formula & space group & case & measured & theory & remark & result \\
\hline
GaIn5NP4As & R3, No. 146 & - & - & r²SCAN & - & E_form -0.31 eV per atom \\
Ca2PN3 & Cmc21, No. 36 & - & - & WC & doubtful: it includes the strain energy of another functional's geometry & E_form -1.13 eV per atom \\
wurtzite-stannite Cu2MgSiSe4 & - & - & - & r²SCAN+D3(BJ) & - & mean high-frequency relative permittivity 7.040; directionally averaged long-wavelength refractive index 2.653 \\
intermetallic FeAl & Pm-3m, No. 221 & - & ordered moment = 0 μB (for Fe) & PBEsol+SOC & - & DOS within ~0.4 eV of EF 1.165 states/eV per atom; largest atomic spin magnetic moment 0.723 Bohr magnetons; maximum magnitude of the site-projected orbital moment 0.043 Bohr magnetons \\
NbRuP & F-43m & - & - & OFR2 & - & atomic volume 16.3 Å^3/atom \\
intermetallic PtAuBi3 & P21/m, No. 11 & at the lattice parameters of NiAuBi3 & - & GGA-PBEsol & without LO-TO splitting & highest Γ-point phonon frequency 157 cm⁻¹ \\
CdZn3Mg2Se4Te2 & Cm, No. 8 & - & - & r²SCAN+rVV10 & - & E_form -0.83 eV per atom \\
sodium gallium oxide (NaGaO2) & R-3m, No. 166 & (0001)-plane biaxial strain: +3% & - & r²SCAN & - & energy difference ΔE with respect to the unstrained lattice 20.45 meV atom⁻¹; mean biaxial stress (tension positive) 10.19 GPa \\